Computed values

Q: What does LDA give for ordered Mg0.5Zn0.5O (R-3m)?
A: The calculated Eg^dir is 3.194 eV.
Experimentally, Mg0.5Zn0.5O (alloy, P63mc) has a band gap of 4.5 eV (film).

Q: What does LDA give for SnGe4Si (C2) (+5.4% shear strain between [100] and [010]) (remark: doubtful: the gap is so narrow that the bands may be crossed or inverted)?
A: The calculated Eg^dir is 0.365 eV.

Task: estimate the SCAN result for Ta2O5 (tantalum oxide) (I4/mmm).
Answer: calculated Eg^dir 2.022 eV
As measured, Ta2O5 (Amm2) has a band gap of 4.0 eV (powder, diffuse reflectance).

Q: What does WC give for ordered Si0.5Ge0.5O2 (Cmmm)?
A: The calculated Eg^dir is 2.622 eV.